| Crystal | Space group | Case | Functional | Remark | Calculated Eg [eV] | measured |
|---|---|---|---|---|---|---|
| Ni6AlTe2 | I4mm | -1.5% uniaxial strain along [001] | GGA-PBEsol | - | 0.00 | - |
| Cr2Hf2C3 | R3m | - | vdW-DF-C09 | - | 0.00 | - |
| orthorhombic UFeS₃ (uranium iron sulfide) | Cmcm, #63 | - | HSE06 hybrid DFT | doubtful | 0.75 | - |
| hexagonal RbLiWO₄ (rubidium lithium tungsten oxide) | P6₃, #173 | - | B1WC | - | 6.27 | - |
| Li8TiSnO8 | Amm2 | - | evGW0@PBEsol | - | 6.14 | - |
| tetragonal Ta-W-Co compound TaW₃Co₈ | P-4m2, #115 | - | GGA-PBEsol | - | 0.00 | - |
| trigonal Ga₃Y₄BN₈ | P3m1, #156 | - | HSE06 hybrid DFT | - | 1.31 | - |
| trigonal Pt-Cu compound PtCu₂ | P-3m1, #164 | - | HSE06 hybrid DFT | - | 0.00 | - |
| orthorhombic Ga₃AlAsBi₃ | Pmm2, #25 | fixed Ga₃AlPBi₃ cell | DFT-LDA | - | 0.00 | - |
| triclinic TaMo₄Se₁₀ (tantalum molybdenum selenide) | P1, #1 | - | TM | - | 0.00 | - |
| Sn3Ge12Si | R3m | - | r2SCAN+rVV10 | - | 0.00 | - |
| monoclinic MgZnBiSbN₄ | Pc, #7 | +1% equibiaxial strain in (001) | HSE06 hybrid DFT | - | 1.73 | - |
| trigonal Hf₃Ta₂CrN₆ (hafnium tantalum chromium nitride) | P3m1, #156 | - | GGA-PBEsol | - | 0.00 | - |
| BeO | P42/mnm | -3% uniaxial strain along [100], other dimensions held | HSE06 hybrid DFT | - | 9.45 | unstrained BeO (wurtzite, P63mc): band gap = 10.6 eV |
| orthorhombic Cu₄MnNiGe₂S₈ | Amm2, #38 | - | PBEsol+DMFT | - | 0.00 | - |
| tetragonal BaCuCrAs₂ (barium copper chromium arsenide) | I-4m2, #119 | 120° spiral magnetic order | r2SCAN meta-GGA | - | 0.00 | - |